Computed values

AlVAs2Br2 (I-4m2) by PBEsol (remark: doubtful) => electronic density of states near the Fermi level (within about 0.2 eV) 0.928 states/eV per atom
MnFe2Co4Ni5 (Pmmm), at 8 GPa by MACE-MPA-0 (machine-learned potential) => volume 11 Å³/atom
tetragonal Sr$_{3}$Zr$_{3}$In$_{2}$C$_{2}$ (P$\bar{4}$m2, No. 115) by MACE-MPA-0 (machine-learned potential) => volume 24 Å³/atom
tetragonal KCdSb (P4/nmm, No. 129), uniaxial strain ε = +1.5% along [110] by PBEsol => energy difference ΔE with respect to the unstrained lattice 0.714 meV atom⁻¹, uniaxial stress (tension positive) 0.496 GPa
trigonal CoNiAs$_{2}$ (P$\bar{3}$m1, No. 164), uniaxial strain ε = -0.8% along [11$\bar{2}$0] by PBE => calculated band-gap energy 0.0 eV
orthorhombic HInO$_{2}$ (Pnnm, No. 58), lattice parameters set to HGaO$_{2}$ values by PBEsol => static dielectric constant κ 11
CsICl2 (R-3m), +4.5% shear strain between [0001] and [1-100] by PBEsol => lowest optical-branch frequency at the BZ center (negative for an imaginary mode) 40.47 1/cm
orthorhombic lanthanum tantalate (LaTaO$_{4}$) (Cmc2$_{1}$, No. 36) by r2SCAN => calculated minimum vertical band gap 3.882 eV
tetragonal SnWO$_{5}$ (I4mm, No. 107), pressure: 6 GPa by PBE => unit-cell parameter a 5.314 angstrom, c lattice constant 8.965 angstrom, D$_{calc}$ 5.019 g/cc, average nearest-neighbor distance ⟨d$_{NN}$⟩ 1.851 angstrom, shortest W–neighbor distance in the first coordination shell 1.779 angstrom, longest W–X distance (X = first-shell neighbor) 1.858 angstrom
β-H$_{2}$CdO$_{2}$, under biaxial strain of -1% in the (0001) plane by MACE-MPA-0+D3(BJ) (machine-learned potential) => energy difference ΔE with respect to the unstrained lattice 0.902 meV atom⁻¹, average of the two in-plane principal stresses (tension taken as positive) -1.434 GPa
rhombohedral CoAg$_{2}$Cu (R3m, No. 160) by PBEsol (remark: doubtful: it includes the strain energy of another functional's geometry) => formation enthalpy 0.3 eV per atom
wurtzite CdO (P63mc), +2% biaxial strain in the (0001) plane, other dimensions held by PBE0 => calculated band-gap energy 1.8 eV [experiment: unstrained CdO (Fm-3m): optical gap 2.2 eV]
cinnabar-type mercuric telluride, under biaxial strain of +0.75% in the (0001) plane by PBE => volume 33 Å³/atom [experiment: unstrained HgTe (F-43m): volume 33.70 Å³/atom (diffraction)]
monoclinic ordered InP$_{0.5}$As$_{0.5}$ (Pm, No. 6) by PBEsol (remark: without LO-TO splitting) => ω$_{max}$(Γ) 317 1/cm
rhombohedral In$_{2}$As$_{2}$AlP$_{5}$ (R3m, No. 160) by PBEsol => volume 23 Å³/atom
hexagonal lithium arsenide (Li$_{3}$As) (P6$_{3}$/mmc, No. 194) by MS2 => volume 16 Å³/atom [experiment: volume 16.27 Å³/atom (diffraction)]
rhombohedral Hf$_{2}$Zr$_{2}$C$_{3}$N (R3m, No. 160), uniaxial strain ε = +1.5% along [0001] by PBE => electronic density of states near the Fermi level (within about 0.2 eV) 0.163 states/eV per atom, energy difference ΔE with respect to the unstrained lattice 3.582 meV atom⁻¹, uniaxial stress (tension positive) 6.133 GPa
trigonal Zn2SbBr (P3m1), constrained to the Zn2AsBr lattice by LAK => calculated band-gap energy 0.0 eV
orthorhombic ZnCdCu$_{2}$F$_{8}$ (Cmme, No. 67) by r²SCANh => maximum site-projected spin moment 0.807 μB
ScInO3 (R32), +1% biaxial strain in the (0001) plane by r2SCAN => volume 12 Å³/atom
PbBi (C2/m) by r2SCAN => electronic density of states near the Fermi level (within about 0.2 eV) 0.532 states/eV per atom
zincblende cuprous chloride by PBE+U => electron band mass 0.30 mₑ [experiment: electron mass 0.4 m_e (cubic (Td), single crystal)]
wurtzite boron phosphide by r²SCAN+rVV10 => volume 12 Å³/atom [experiment: BP (F-43m): volume 11.68 Å³/atom (diffraction)]
orthorhombic TaCrMo$_{2}$P$_{4}$ (Pmm2, No. 25) by r2SCAN => formation enthalpy -0.7 eV per atom